{"formula": "AlBSF4", "sg": "P21", "xc": "r2SCAN+rVV10", "volume [Å³ per atom]": 13.7}
{"formula": "CaSeO₄", "sg": "Cmcm", "xc": "r2SCAN", "volume [Å³ per atom]": 15.2}
{"formula": "Hg₃AsSe₄Br", "sg": "P6₃mc", "xc": "r2SCAN+rVV10", "volume [Å³ per atom]": 27.4}
{"formula": "AgCrO₄", "sg": "P4/n", "xc": "r2SCAN+U", "volume [Å³ per atom]": 15.2}
{"formula": "Ca₂PtGeP₄", "sg": "P1", "xc": "r2SCAN", "volume [Å³ per atom]": 20.9}
{"formula": "LaGeP₂", "sg": "P2₁", "xc": "r2SCAN+rVV10", "volume [Å³ per atom]": 22.3}
{"formula": "SrZn2N2", "sg": "P-3m1", "xc": "r2SCAN", "volume [Å³ per atom]": 13.4}
{"formula": "PtTi₂O₆", "sg": "P3̄1m", "xc": "r2SCAN", "volume [Å³ per atom]": 10.3}
{"formula": "BeGa₂O₄", "sg": "Fd3̄m", "xc": "r2SCAN", "volume [Å³ per atom]": 9.0}
{"formula": "Ca₅GeP₂", "sg": "P2₁/c", "xc": "r2SCAN", "volume [Å³ per atom]": 26.2}
{"formula": "GaAlZrO₅", "sg": "P1̄", "case": "NM calculation", "xc": "r2SCAN+U", "volume [Å³ per atom]": 11.2}
{"formula": "SrCu₂O₃", "sg": "I4₁/amd", "xc": "r2SCAN+U", "volume [Å³ per atom]": 13.4}
{"formula": "Al₂WO₅", "sg": "Pnnm", "xc": "r2SCAN", "volume [Å³ per atom]": 11.8}
{"formula": "GeS₄", "sg": "C2", "xc": "r2SCAN+rVV10", "volume [Å³ per atom]": 25.0}
{"formula": "Li₇O₂", "sg": "P3̄m1", "xc": "r2SCAN", "volume [Å³ per atom]": 11.8}
{"formula": "Hf₄N₃", "sg": "R3m", "xc": "r2SCAN", "volume [Å³ per atom]": 13.2}
{"formula": "BeAl₂SiP₄", "sg": "I4̄", "xc": "r2SCAN", "volume [Å³ per atom]": 18.6}
{"formula": "Hf₂Te₅", "sg": "Pmma", "xc": "r2SCAN+rVV10", "volume [Å³ per atom]": 33.0}
{"formula": "Mg₄Ni₂RuO₈", "sg": "Pmmn", "xc": "r2SCAN+U", "volume [Å³ per atom]": 10.0}
{"formula": "Pd₂C", "sg": "Cmcm", "xc": "r2SCAN", "volume [Å³ per atom]": 12.9}
{"formula": "Na₃CoO(CO₃)₂", "sg": "P1̄", "xc": "HSE06", "volume [Å³ per atom]": 12.5}
{"formula": "TlNiInI₆", "sg": "P312", "xc": "r2SCAN+U+rVV10", "volume [Å³ per atom]": 38.6}
{"formula": "HfTi2O5", "sg": "Cmcm", "xc": "r2SCAN+U", "volume [Å³ per atom]": 12.8}
{"formula": "NbNiB", "sg": "Pnma", "xc": "r2SCAN", "volume [Å³ per atom]": 10.9, "experimental value": "NbNiB (Cmcm): volume 11.41 Å³/atom (diffraction)"}
{"formula": "KBiTc₂O₆", "sg": "Pmn2₁", "xc": "r2SCAN+rVV10", "volume [Å³ per atom]": 12.3}
{"formula": "MgCN₂", "sg": "Pnnm", "xc": "r2SCAN+rVV10", "volume [Å³ per atom]": 10.3}
{"formula": "Mg₃V₂O₅", "sg": "C2/m", "xc": "r2SCAN+U", "volume [Å³ per atom]": 9.6}
{"formula": "Mg₅CdO₆", "sg": "C2/m", "xc": "r2SCAN", "volume [Å³ per atom]": 10.0}
{"formula": "Cd₂Zn₅FeSnS₉", "sg": "Cm", "xc": "r2SCAN", "volume [Å³ per atom]": 21.4}
{"formula": "SrErCuFeO5", "sg": "P4mm", "xc": "r2SCAN+U", "volume [Å³ per atom]": 12.3}
{"formula": "FeIr3", "sg": "I-43m", "xc": "r2SCAN", "volume [Å³ per atom]": 13.8}
{"formula": "CoO", "sg": "C2/m", "xc": "r2SCAN+U", "volume [Å³ per atom]": 9.7, "experimental value": "CoO (Fm-3m): volume 9.65 Å³/atom (diffraction)"}